Q: What does GGA-PBE give for CdZn2O3 (Cm)?
A: The ΔH_f is -1.27 eV per atom.

Task: estimate the GGA-PBEsol result for Ir2PtNiSi4 (Pm).
Answer: a-axis length 5.367 Å, unit-cell parameter b 3.469 Å, length of lattice vector c 5.946 Å, ρ_calc 11.26 g cm⁻³, mean distance to the closest neighbouring atom 2.376 Å and average distance between Ni and its 10 nearest neighbours 2.588 Å

Q: What does GGA-PBE give for Fe on the In site (next to 2 As, 1 P and 1 Sb) in In6SbAs2P3 (P31m) (1/18 substitution) (remark: doubtful: the moment doesn't fit the electron count, so bands are partly filled on this k-mesh)?
A: The net μ_spin per cell is 4.673 Bohr magnetons and the maximum site-projected spin moment is 3.111 Bohr magnetons.

Q: What does GGA-PBEsol give for Ga2AlN3(0 1 0) surface (Immm) (8.3-Å-thick slab)?
A: The mean distance to the closest neighbouring atom is 2.055 Å, the extent of the slab's atomic coordinates along the surface normal is 6.306 Å and the shortest interatomic distance d_min is 1.999 Å.

Task: estimate the r²SCAN result for TiCu2(0 0 1) surface (Cmcm) (4.4-Å-thick slab).
Answer: E_vac − E_F 4.57 eV

Q: What does GGA-PBEsol give for VMoGe4(1 0 0) surface (P21/m) (18.9-Å-thick slab)?
A: The D(E) averaged from about 0.2 eV below to about 0.2 eV above E_F is 0.636 states/eV per atom.

Q: What does GGA-PBE give for Se on the Cl site (site 2 of 3) in Li5AgCl6 (P-3m1) (1/24 substitution)?
A: The net μ_spin per cell is 1.002 Bohr magnetons and the maximum site-projected spin moment is 0.298 Bohr magnetons.

Task: estimate the GGA-PBEsol result for NbNiAl2(1 0 0) surface (I-4m2) (7.6-Å-thick slab).
Answer: D(E) averaged from about 0.2 eV below to about 0.2 eV above E_F 0.915 states/eV per atom

Task: estimate the GGA-PBE result for the (010) surface of Pt2GeSi (P21/m) (5.5 Å film).
Answer: surface energy γ 1.23 J m⁻²

Q: What does GGA-PBEsol give for TiCrSb2 (P-3m1)?
A: The average Fermi velocity is 2.309 10⁵ m/s and the maximum site-projected spin moment is 2.417 Bohr magnetons.

Task: estimate the GGA-PBE result for a neutral Al-on-Ti antisite (next to 2 Al, 3 As, 6 Pt and 4 Ti) in Ti2Pt2AlAs (Pmn21) (24-atom cell) (remark: doubtful: the average over energy may be far from the value at the Fermi level itself, and can even change the other way).
Answer: D(E) averaged from about 0.4 eV below to about 0.4 eV above E_F 0.569 states/eV per atom

Q: What does GGA-PBEsol give for InTe (Fm-3m)?
A: The a-axis length is 6.157 Å, the ρ_calc is 6.898 g cm⁻³, the mean distance to the closest neighbouring atom is 3.079 Å and the average distance between Te and its 6 nearest neighbours is 3.079 Å.
As measured, InTe (Fm-3m) has a = 6.16 Å (diffraction). As measured, InTe (tetragonal, I4/mcm) has a density of 6.29 g/cm³.

Q: What does GGA-PBE give for ZrCS(0 1 0) surface (C2/m) (3.6-Å-thick slab) (remark: doubtful)?
A: The D(E) averaged from about 0.4 eV below to about 0.4 eV above E_F is 0.314 states/eV per atom.

Task: estimate the r²SCAN result for CsKH2F4 (I422).
Answer: V/N 16.3 Å^3/atom

Q: What does r²SCAN give for Na4Se5S (Cm)?
A: The theoretical energy band gap is 0.92 eV.

Task: estimate the MACE-MPA-0 (machine-learned potential) result for BaSrZrSnO6 (F-43m).
Answer: Hill-averaged shear modulus G_H 84.65 GPa, aggregate Young's modulus Y (VRH) 212.3 GPa, Hill-averaged Poisson ratio 0.254, isotropic aggregate V_P 6.531 km/s, transverse acoustic velocity v_T in polycrystalline form 3.749 km/s and Debye temperature Θ_D from the average sound velocity 506.8 K